bulk Janus 2H-MoSSe, +2% equibiaxial strain in (0001) by LDA → calculated minimum direct band gap 1.353 eV
germanium carbide (GeC) (space group R-3m), [0001] axis strained by +2.4%, remaining dimensions unchanged by PBEsol (remark: doubtful: the gap is so narrow that the bands may be inverted) → CBM effective mass 0.29 m₀
fluorite cadmium fluoride by PBEsol → volume 13.0 Å3/atom [measured: volume 13.03 Å³/atom (diffraction)]
β-lithium antimonide, at p = 3 GPa by PBE0@PBE → calculated minimum direct band gap 4.192 eV [measured: Li3Sb (Fm-3m): smallest direct gap 3.1 eV (film, optical)]
zinc-blende CdTe (space group F-43m), -2.4% biaxial strain in the (001) plane by PBEsol → calculated E_g 0.62 eV [measured: unstrained CdTe (F-43m): band gap 1.5 eV (bulk)]
VWCN (space group R3m) by PBEsol → basal-plane resistivity scaling figure of merit (ρ_0λ) 6.770 10⁻¹⁶ Ω m², ρλ along the c-axis 24.12 10⁻¹⁶ Ω m²
GaAlN2 (space group R-3m), +0.8% uniaxial strain along [0001] by PBEsol → average strain perpendicular to the loading direction -0.088 %
NaLiN2O6 (space group R-3) by PBEsol → CBM effective mass 3.01 m₀
Li2PtCl6 (space group Fm-3m) by r2SCAN → D_calc 3.273 g/cm^3, average nearest-neighbor distance 2.547 Å, cell length a 9.494 Å, Li-site bond length averaged over the 12 nearest neighbours 3.357 Å
Zr2Ag (space group I4/mmm), +1.5% biaxial strain in the (001) plane by AM05 → DOS near E_F (about ±0.2 eV) 0.578 states/eV per atom, ⟨v_F⟩ 4.133 10⁵ m/s, strain energy 2.081 meV per atom, ⟨σ_∥⟩ (tension positive) 1.268 GPa
ZrVC2 (space group P4/mmm) by r2SCAN → E_f -0.59 eV per atom
hexagonal H2CdO2 by PBEsol on HSE06 bands+SOC → electron mobility (directional average, 300 K) 103.2 cm² V⁻¹ s⁻¹, basal-plane component of the electron mobility tensor at 300 K 115.3 cm² V⁻¹ s⁻¹, electron mobility parallel to c at 300 K 78.95 cm² V⁻¹ s⁻¹, average electron mobility in the strained plane at 300 K 115.3 cm² V⁻¹ s⁻¹, electron mobility μ_⊥ (perpendicular to the strained plane, T = 300 K) 78.95 cm² V⁻¹ s⁻¹
ThCr2Si2-type BaCu2S2, -3% equibiaxial strain in (001) by r2SCAN+D4 → calculated E_g 0.55 eV [measured: unstrained BaCu2S2 (phase not stated): band gap 2.3 eV]
Zr2CN (space group P4/mmm), 1/1 superlattice by BLYP → calculated E_g 0.00 eV
L10 PdAu by PET-OMAD-S (machine-learned potential) → speed of sound (shear waves, polycrystal) 1.508 km/s, elastic-constant Debye temperature T_D 203.1 K
PtAg (space group R-3m), on the lattice of PtCu by MACE-MPA-0 (machine-learned potential) → min. optical phonon freq. at Γ (imag. as negative) 119.9 cm-1